First-principles data

Formula; Space group; System; Theory; Calculated band gap [eV]; measured
BaPbZr2O6; Amm2; -; HSE06@PBE; 5.2; -
Ca5ZnO6; P-6m2; +3% biaxial (0001) strain at constant perpendicular cell length; GGA-PBE; 2.2; -
Zr4S3Se5; P3m1; -; GGA-PBE; 0.2; -
CsI; Fm-3m; -; PBE+D3(BJ); 3.9; CsI (Pm-3m): band gap = 6.2 eV